Compound  Space group  System  Functional  Result  expt.
AuCs3I5Li  No. 8  -  r2SCAN+rVV10  density 4.99 g/cm³; cohesive energy 2.82 eV/atom  -
BaKP  No. 194  -  DFT-r2SCAN  electronic permittivity 6.80  -
I2LaLi  No. 164  -  r2SCAN+rVV10  volume 29.3 Å³ per atom  -
cubic perovskite Cl3CsMg  No. 221  anion: Cl  r2SCAN+rVV10  energy of hydrolysis to HCl 0.25 eV per H₂O  -
Cs3GaTe3  No. 176  -  PBEsol, harmonic  lowest optical phonon at Γ (negative if imaginary) by PBEsol 14 cm⁻¹; highest phonon at Γ without the LO shift by PBEsol 239 cm⁻¹; lowest phonon among the waves that double the cell (negative if imaginary) by PBEsol 7 cm⁻¹; most imaginary phonon (negative, or 0 if there is none) by PBEsol 0 cm⁻¹; top of the phonon spectrum by PBEsol 248 cm⁻¹; mean phonon frequency by PBEsol 75 cm⁻¹  -
AlNiScZn  No. 216  -  DFT-r2SCAN  density 5.56 g/cm³; energy above competing phases 63 meV/atom; cohesive energy 3.94 eV/atom; states at Fermi level 0.44 per eV per atom  -
AlCaLa2N  No. 123  -  DFT-r2SCAN  density 4.66 g/cm³; energy above competing phases -27 meV/atom; cohesive energy 4.51 eV/atom; states at Fermi level 0.33 per eV per atom  -
LaHCl  P4/nmm  -  DFT-r2SCAN  spin polarisation of the current, negative for the minority spin 0.0 %; lowest plasma frequency of any direction 0.61 eV; highest plasma frequency of any direction 2.54 eV; resistivity times mean free path 36.0 10⁻¹⁶ Ω m²; resistivity times mean free path, along the best axis 25.3 10⁻¹⁶ Ω m²; resistivity times mean free path, along the worst axis 243.1 10⁻¹⁶ Ω m²  -
BeO4Rb2Si  No. 36  -  DFT-HSE06  computed least direct gap 6.16 eV  -
AuBe  No. 198  -  isotropic Eliashberg theory in PBEsol  superconducting temperature by isotropic Eliashberg theory 3.2 K  superconducting temperature = 3.2 K (by electrical resistivity, on a polycrystal)
Ba2ZnMoO6  P-3m1  -  DFT-HSE06  computed band gap 3.73 eV  -
SrTa2S4  Pmm2  temperature: 300  Boltzmann equation in PET-MAD (on a structure that the potential relaxed and DFT didn't)  free path beyond which half of the heat is carried at 300 K by the Boltzmann equation in a learned potential 39.0 nm  -
molybdomenite (O3PbSe)  -  -  DFT-HSE06  magnetic moment 0.00 μB per atom  -
SrPt3Ga2  P6/mmm  -  DFT-r2SCAN  magnetic moment 0.00 μB per atom  -
CaLi6Mg2O6  No. 148  -  DFT-r2SCAN  formation energy -2.35 eV per atom  -
Cu5Ga4Li5Zn6  No. 82  -  DFT-r2SCAN  volume 13.2 Å³ per atom  -
FO2RbS  No. 11  -  DFT-HSE06  computed band gap 5.80 eV  -
ZnGaSiN3  Cc  -  DFT-HSE06  computed least direct gap 4.50 eV; density 5.33 g/cm³  -
Be2CaGe2  No. 129  -  DFT-r2SCAN  width of the hyperbolic range of photon energy 0.33 eV; chroma C* 3; lightness L* 69; redness a* 0.00; yellowness b* -3; least plasma energy over polarisations 1.84 eV  -
CaFNZn  No. 166  -  DFT-r2SCAN  formation energy -1.88 eV per atom  -
Bi2CsS4Tl  No. 10  -  DFT-HSE06  computed least direct gap 1.58 eV; computed band gap with spin-orbit coupling 0.96 eV  -
BeO4S  No. 82  -  DFT-r2SCAN  electronic permittivity 2.39  -
rutile-type F2Pd  No. 136  -  r2SCAN+rVV10  magnetic moment 0.00 μB per atom  -
H2LiPt  No. 166  -  phonons alone in PBEsol, at 300 K, with spin-orbit coupling  phonon-limited resistivity at 300 K, with spin-orbit coupling 5.95 μΩ cm; mean free path of electrons at 300 K, with spin-orbit coupling 27.7 nm  -